r2SCAN predicts that AuBiSeTe [No. 156] (at 2 GPa) has a computed energy gap of 0.0 eV.
PBE0 gives Cu2O [No. 224] (-1.5% biaxial strain in the (001) plane) a computed energy gap of 2.8 eV. In experiments on unstrained Cu2O (cuprite, Pn-3m), the band gap is 2.1 eV.
PBEsol predicts that BaSrNiWO6 [No. 216] (+1.6% uniaxial strain along [001]) has a computed energy gap of 0.7 eV.
r2SCAN predicts that a sheet of InGa5Te6 (-1.2% biaxial strain in its plane) has a computed energy gap of 1.7 eV.
HSE06 gives InS [No. 194] a computed energy gap of 1.5 eV. Experimentally, InS (orthorhombic, Pnnm) has a band gap of 2.07 eV (4.2 K).
HSE06 gives Pb2SnTiO6 [No. 99] a computed energy gap of 3.5 eV.
BLYP predicts that PdNiGe [No. 156] has a computed energy gap of 0.0 eV.
HSE06 predicts that GaP has a computed energy gap of 2.3 eV. Measurements on it find a band gap of 2.24 eV (300 K).
r²SCAN+rVV10 gives ReMoS3Se [No. 156] (at 6 GPa) a computed energy gap of 0.0 eV.
GW (G₀W₀@PBE) gives NaCl-type TlI a computed energy gap of 3.3 eV. Experiment gives TlI (Cmcm) a band gap of 2.8 eV.
HSE06 gives AlB3N2As2 [No. 25] (at 4 GPa) a computed energy gap of 0.9 eV.
GW (G₀W₀@PBEsol) gives wurtzite ZnSe [P63mc] (+1.5% biaxial strain in the (0001) plane) a computed energy gap of 2.3 eV. Experimentally, unstrained ZnSe (wurtzite, P63mc) has a band gap of 2.8 eV.
LAK gives Hf2TiN3 [No. 12] a computed energy gap of 0.0 eV.
GW (G₀W₀@PBE) gives AlOCl [No. 59] a computed energy gap of 8.7 eV.
LAK predicts that MnBr2 [No. 164] (remark: not the ground state) has a computed energy gap of 2.8 eV. When MnBr2 (P-3m1) is measured, the band gap is 4.4 eV (film, 1 layer, 1.7 K, scanning tunnelling spectroscopy).
PBE0 gives Ga7P4As2Sb [No. 8] a computed energy gap of 2.2 eV.